First-principles data

compound  space group  system  theory  remark  result  measured
UPTe  I4/mmm  -  DFT (r2SCAN)  doubtful  volume 24.3 Å³/atom  volume = 23.85 Å³/atom (diffraction)
MgZn5Se2Te4  P3m1  -  BLYP  -  calculated smallest direct gap 0.687 eV  -
ZrSnS4  C2/m  on the lattice of ZrTiS4  rev-vdW-DF2  -  bulk modulus 59 GPa  -
MgCd2SSe2  Imm2  -  B3PW91  -  calculated band gap 2.45 eV  -